DFT results

1. SnSi4C5 [Imm2], +0.5% equibiaxial strain in (001): PBEsol average volume per atom 11.4 Å3/atom
2. Pb6SSe2Te3 [P3m1]: rev-vdW-DF2 average volume per atom 42.0 Å3/atom
3. W4PtSi7 [Amm2], pressurized to 4 GPa: PBEsol average volume per atom 13.5 Å3/atom
4. ZnCdTe2 [P3m1], ε_[11-20] = -1.5%, uniaxial: PBE average volume per atom 32.7 Å3/atom
5. Bi2O2Se [I4/mmm], +1.6% equibiaxial strain in (110): RPBE average volume per atom 20.8 Å3/atom; vs experiment: unstrained Bi2O2Se (I4/mmm): volume = 18.49 Å³/atom (diffraction)
6. PbTe [Pm-3m]: PET-MAD-S 1.6 (machine-learned potential) average volume per atom 31.9 Å3/atom; vs experiment: PbTe (Fm-3m): volume = 33.60 Å³/atom (diffraction)
7. CdCl2-type CoCl2, ε_[11-20] = -1.6%, uniaxial: rVV10 average volume per atom 20.7 Å3/atom; vs experiment: unstrained CoCl2 (R-3m): volume = 21.09 Å³/atom (diffraction)
8. AlBP2 [P3m1]: rVV10 average volume per atom 15.4 Å3/atom
9. Ba2TiTaO6 [P4/mmm], ε_[001] = +0.8%, uniaxial: PET-OMat-S (machine-learned potential) average volume per atom 13.8 Å3/atom
10. BaSrTi2O6 [Cm], ε_[010] = -1.5%, uniaxial: SevenNet-0+D3(BJ) (machine-learned potential) average volume per atom 12.5 Å3/atom
11. HgZn7SeTe7 [Pm], ε_[001] = +2%, uniaxial: r²SCAN average volume per atom 28.9 Å3/atom
12. WTeMoO9 [P-3m1], P-3m1 ordering, 0% unlike pairs: PBEsol average volume per atom 13.5 Å3/atom
13. InSbSe2Te [R3m]: PET-OMAD-S+D3(BJ) (machine-learned potential) average volume per atom 25.6 Å3/atom
14. Zn3SeTe2 [C2/m]: LDA average volume per atom 20.9 Å3/atom
15. Cs2CoS2 [Ibam]: PBE average volume per atom 32.5 Å3/atom
16. HgZn5O6 [P3m1]: SevenNet-0 (machine-learned potential) average volume per atom 13.2 Å3/atom
17. β-Ge3N4, ε_[0001] = +1.6%, uniaxial: PBE average volume per atom 12.9 Å3/atom
18. rhombohedral perovskite LaAlO3: SevenNet-l3i5+D3(BJ) (machine-learned potential) average volume per atom 10.9 Å3/atom; vs experiment: volume = 10.85 Å³/atom (diffraction)
19. AgNa7O4 [R-3m]: MACE-MPA-0 (machine-learned potential) average volume per atom 20.9 Å3/atom
20. Co5Pd3 [Pm], +1% equibiaxial strain in (100): SevenNet-l3i5 (machine-learned potential) average volume per atom 12.9 Å3/atom
21. In4Te2SeS [P3m1]: PBE+D3(BJ) average volume per atom 31.2 Å3/atom
22. MgZnGe2O6 [R3], ε_[11-20] = -2.4%, uniaxial: MACE-MPA-0 (machine-learned potential) average volume per atom 10.1 Å3/atom
23. AlB3N4 [P-6m2]: PBE+D3(BJ) average volume per atom 10.3 Å3/atom
24. monoclinic CsHSO4: PBEsol average volume per atom 16.2 Å3/atom; vs experiment: volume = 16.34 Å³/atom (diffraction)